Calculated properties

Crystal & Space group & System & Theory & Remark & Result & experiment \\
\hline
NbPS & Immm & (001) surface, 18.0 Å film & LDA & - & work function 5.40 eV & - \\
NaBiAsBr & R3m & neutral Bi vacancy, 28-atom cell & PBE+D3(BJ) & doubtful: the moment doesn't fit the electron count, so bands are partly filled on this k-mesh & net spin moment of the cell 1.851 μB; largest spin moment on one atom 0.213 μB & - \\
Co$_3$NiSi$_8$ & #139 & iron dopant on a nickel site (Fe$_\text{Ni}$), 1 out of 4 & PBEsol & doubtful: it includes the strain energy of another functional's geometry & substitution energy 0.43 eV & - \\
ordered In$_{0.5}$Ga$_{0.5}$S(100) surface & #31 & thickness t = 3.8 Å & r2SCAN & - & ionization energy 6.17 eV & - \\
epsilon-InSe & P-6m2 & sheet, 2 layers & optB88-vdW & - & electron affinity 5.06 eV & InSe (layered, R3m): electron affinity = 4.45 eV (few layers) \\
BaSeS$_3$ & #11 & - & PBEsol & - & volume 25.9 Å³ per atom & - \\
Ti$_3$CN$_2$ & #164 & neutral nitrogen vacancy (V$_\text{N}$), 24-atom supercell, elemental reference states & PBE & - & formation energy 2.53 eV & - \\
Ga$_4$Sc$_3$AlP$_8$ & #42 & - & PET-MAD-S 1.6 (machine-learned potential) & - & formation energy -0.74 eV per atom & - \\
zinc-blende titanium(IV) carbide & #216 & nitrogen dopant on a carbon site (N$_\text{C}$), 1 out of 16 & PW91 & - & calculated widest gap near the Fermi level 0.322 eV; calculated gap between filled and empty levels 0.000 eV & - \\
strontium disulfide & #140 & bromine dopant on a sulfur site (Br$_\text{S}$), 1 out of 16 & PBEsol & - & substitution energy 0.32 eV & - \\
ordered PdTe$_{0.75}$S$_{1.25}$ & #146 & - & PBE & doubtful & mean distance from Te to its 4 nearest neighbours 2.643 Å & - \\
tungsten monoboride & #15 & - & r2SCAN & - & lattice constant a 4.425 Å; lattice constant b 4.425 Å; lattice constant c 8.731 Å & - \\
Ga7As4Sb3 & R3 & Se substituting for As (site 2 of 2), 1 in 8 & r2SCAN+rVV10 & doubtful & substitution energy 0.26 eV & - \\
Na$_2$MgC$_2$O$_6$ & #148 & phosphorus dopant on an oxygen site (P$_\text{O}$), 1 out of 24 & r2SCAN & - & lattice constant a 5.015 Å; lattice constant c 16.93 Å; mean distance from the doped site to its nearest neighbour 1.758 Å; change in volume per atom 7.180 % & - \\
ordered SnSe$_{0.5}$Te$_{0.5}$(11$\bar{2}$0) surface & #166 & thickness t = 4.3 Å & PBEsol & - & electron affinity 3.74 eV & - \\
PrScAgZn & #99 & - & r2SCAN & - & calculated band gap 0.00 eV & - \\
Y$_2$Hf$_2$ZrTi$_3$ & #42 & - & PET-OMat-S (machine-learned potential) & - & bulk modulus 69 GPa & - \\
Al$_4$PAsSb$_2$(010) surface & #8 & thickness t = 6.2 Å & HSE06 & doubtful: the step to a band edge, which was taken from another method's bands, may not hold here & calculated band gap 0.74 eV & - \\
octalithium stannate & #148 & - & PBEsol & - & lattice constant a 5.450 Å; lattice constant c 15.27 Å & a = 5.464, c = 15.267 Å (diffraction) \\
ordered Sc$_{0.6}$Ga$_{0.4}$N & #71 & - & PET-OMat-S (machine-learned potential) & - & formation energy -1.17 eV per atom & - \\
In3Al2GaN6 & P31m & - & LDA & - & formation energy -0.71 eV per atom & - \\
Ti4CN & I-4m2 & (100) surface, 8.3 Å film & r2SCAN & - & work function 3.47 eV & - \\
Ga$_2$Al$_4$P$_3$Sb$_3$ & #6 & - & PBEsol & - & volume 24.4 Å³ per atom & - \\
L12 AuCu$_3$(111) surface & - & thickness t = 4.3 Å & PBE & - & work function 4.94 eV & - \\